Simulation summary

AgCd2GaS4 (space group Pmn21, No. 31) / MACE-MPA-0 (machine-learned potential) / mean atomic volume 24 Å³/atom [measured: volume = 23.30 Å³/atom (293 K, diffraction)]
RuAl2 (space group I4/mmm), +0.75% uniaxial strain along [001] / r2SCAN meta-GGA (remark: without LO-TO splitting) / highest-frequency Γ mode without LO–TO splitting 452 cm-1
Cd3SnS2Se2 (space group Cmmm, No. 65) / PET-MAD-S 1.6 (machine-learned potential) / bulk modulus B 64 GPa
SrYAu2Zn2 (space group P-3m1, No. 164) / PET-OMat-S (machine-learned potential) / mean atomic volume 23 Å³/atom